Calculated properties

* Ge3 Li4 Sr1 (P4/mmm, tetragonal): MS-PBEl E_form -0.3 eV atom⁻¹
* Au2 Ce2 O2 S1 Te1 (Imma, orthorhombic): SOGGA magnetic moment 0.1 Bohr magnetons per atom
* Hf1 O6 Sc1 Ta1 (P3̄1c, trigonal), ε_biax = -2.25% in the (0001) plane: r2SCAN average volume per atom 12 Å^3/atom
* Ag3 Fr1 Na2 Sb2 (R3̄m, rhombohedral): PBEsol Debye temperature from elastic constants 133.2 K
* La2PdHgSb2O2 (P-4m2): HSE06 (remark: doubtful: it includes the strain energy of another functional's geometry) E_form -1.9 eV atom⁻¹
* hexagonal zirconium ruthenium phosphide, ε_biax = +0.5% in the (112̄0) plane: r2SCAN cell parameter a 6.466 Å, unit-cell parameter c 3.825 Å, mass per unit volume 8.070 g/cm^3, average nearest-neighbor distance ⟨d_NN⟩ 2.544 Å, shortest Ru–neighbor distance in the first coordination shell 2.470 Å, longest Ru bond length in the first coordination shell 3.032 Å [observed: unstrained ZrRuP (P-62m): a = 6.459, c = 3.778 Å (powder X-ray diffraction)]
* Br2 Hf1 S2 (C2/m, monoclinic), ε_biax = +3% in the (001) plane: r2SCAN+D3(BJ) (remark: doubtful: two programs disagree under rev-vdW-DF2) strain energy per atom 12.96 meV per atom
* C5H10N2NiO8 (P-1): LDA magnetic moment 0.1 Bohr magnetons per atom
* Ni5 Pr1 (P6/mmm, hexagonal), ε_biax = +1.6% in the (0001) plane: MGGAC (remark: doubtful) magnetic moment 0.6 Bohr magnetons per atom
* lithium pertechnetate (LiTcO₄) (Cmcm, orthorhombic), using the LiMnO₄ cell parameters: r2SCANh calculated E_g^dir 4.247 eV, median energy of optical excitations 7.911 eV
* Te6 Ti1 W1 Zr1 (P3̄1m, trigonal): PET-MAD-S 1.6 (machine-learned potential) (remark: doubtful: it includes the strain energy of another functional's geometry) ΔE relative to the P312 configuration -5.996 meV per atom
* Cs2BiF6 (Fm-3m): SevenNet-0 (machine-learned potential) Hill-averaged shear modulus G_H 3.40 GPa, VRH Young's modulus 9.04 GPa, elastic stiffness constant C11 13.13 GPa, elastic stiffness constant C12 6.70 GPa, elastic stiffness constant C44 3.53 GPa, polycrystalline Poisson's ratio ν (Hill average) 0.330
* Al7 N1 P6 (I4̄m2, tetragonal): LDA calculated E_g^dir 1.368 eV
* WTi3Se8 (P-6m2): vdW-DF2 DOS within ~0.4 eV of E_F 0.506 states/eV per atom
* Al7 P6 Sb1 (Cm, monoclinic): PET-OMAD-S (machine-learned potential) (remark: without LO-TO splitting) highest Γ-point phonon frequency 447 cm⁻¹
* Al1 Co1 Ni1 (I4mm, tetragonal): MACE-MPA-0 (machine-learned potential) (remark: without LO-TO splitting) highest Γ-point phonon frequency 289 cm⁻¹
* Pb1 S6 Sn1 Sr4 (C2/m, monoclinic): PBEsol E_form -1.6 eV atom⁻¹
* Co1 Ni1 Pd1 Si6 (P3m1, trigonal): MACE-MPA-0 (machine-learned potential) lowest zone-centre optic mode frequency (negative when imaginary) 50.74 cm⁻¹
* Hg6 Se5 Te1 (P3̄m1, trigonal): MN12-SX calculated band-gap energy 0.0 eV
* Co1 Ni3 (Pmmn, orthorhombic): LDA DOS within ~0.2 eV of E_F 1.362 states/eV per atom, spin polarization around the Fermi energy -76.53 %, largest local magnetic moment (spin contribution) 1.668 Bohr magnetons [observed: Co1 Ni3 (Fm-3m): ordered moment 1.9 μB (for Co, neutron diffraction)]
* HgCd3SeTe3 (Cm): PET-OMAD-S+D3(BJ) (machine-learned potential) Hill-averaged shear modulus G_H 11.69 GPa, VRH Young's modulus 32.39 GPa, polycrystalline Poisson's ratio ν (Hill average) 0.385, speed of sound (longitudinal, polycrystalline) 3.089 km s⁻¹, v_t (polycrystal) 1.334 km s⁻¹, Debye temperature from elastic constants 141.9 K
* tin monocarbide (SnC) (P6₃mc, hexagonal), +0.8% axial strain in the [112̄0] direction: SevenNet-0 (machine-learned potential) average volume per atom 16 Å^3/atom
* H7 N1 S1 Si2 (Cc, monoclinic), +1.5% (001) biaxial strain, out-of-plane dimension fixed: HSE06 (remark: doubtful) reciprocal of the direction-averaged inverse hole effective mass 1.822 m_0
* cubic perovskite PbVO₃: SCAN DOS within ~0.2 eV of E_F 0.303 states/eV per atom, spin polarization around the Fermi energy 99.66 %
* magnesium gallium sulfide (MgGa₂S₄) (R3m, rhombohedral): MS1 E_form -0.8 eV atom⁻¹
* Br1 Ca1 O6 Rh1 (P312, trigonal), +2.4% (0001) biaxial strain, out-of-plane dimension fixed: BLYP strain energy per atom 11.39 meV per atom, mean in-plane stress (negative in compression) 5.762 GPa
* lithium orthoantimonate (Li₃SbO₄) (C2/m, monoclinic): r2SCAN E_form -2.1 eV atom⁻¹
* Co1 Pd2 Pt1 (Pmm2, orthorhombic): MACE-MPA-0 (machine-learned potential) lowest zone-centre optic mode frequency (negative when imaginary) 86.05 cm⁻¹
* CdSiCl6 (R-3): PET-MAD-S 1.6 (machine-learned potential) bulk modulus 35 GPa
* La2WO6 (Pmn21), -0.75% biaxial strain in the (001) plane: TASK conduction-band effective mass 1.79 m_0
* L10 CoPt, shear strain of +3.38% between the [100] and [001] directions: PBEsol+DMFT largest paramagnetic-state d-shell local moment at long times 1.397 Bohr magnetons, largest instantaneous d-shell magnetic moment 1.846 Bohr magnetons, quasiparticle mass enhancement factor m*/m_b 3.221
* As1 B2 Ga2 N3 (P3m1, trigonal), at 6 GPa: r2SCAN+rVV10 ΔV/V_0 -11.35 %